Computed values

Within PET-OMAD-S (machine-learned potential), BaGe₂ (space group No. 65) is found to have a volume of 27 Å³ per atom. Experiment gives BaGe2 (I41/amd) a volume of 27.93 Å³/atom (diffraction). Within BEEF-vdW, a Pb₂SeTe(010) slab (space group No. 12) (slab thickness = 17.8 Å) is found to have a calculated band gap of 0.8 eV. In experiments on bulk PbSe0.5Te0.5 (alloy, Fm-3m), the band gap is 0.3 eV (300 K, optical gap).